Computed values

Crystal, Symmetry, System, measured, Theory, Remark, Theoretical band gap [eV]
C (carbon), "Fd-3m, no. 227", -, band gap = 5.47 eV (diamond), HSE06@PBE, -, 5.23
NiFe, P-6m2, "(11-20) surface, 6.2 Å film", -, GGA-PBEsol, -, 0.00
Mg₂CdAg₃, "P-3m1, no. 164", -, -, optB88-vdW, -, 0.00
(10-10)-oriented wurtzite silicon carbide surface, -, 8.0 Å film with H-terminated surfaces, "bulk SiC (2H, P63mc): band gap = 3.2 eV", HSE06@PBE, -, 3.97
W₂MoSi₅Ge, "C2, no. 5", -, -, LAK, doubtful: so small a gap may close between the k-points, 0.03
ordered AlAs₀.₅P₀.₅, "Cm, no. 8", -, -, PBE0@PBE, -, 3.10
ZnCd₃Se₂STe, "Pm, no. 6", -, -, HSE06+D3(BJ), -, 1.31
Sr₂HfZrS₄O₂, "C2/m, no. 12", -, -, HSE, -, 1.73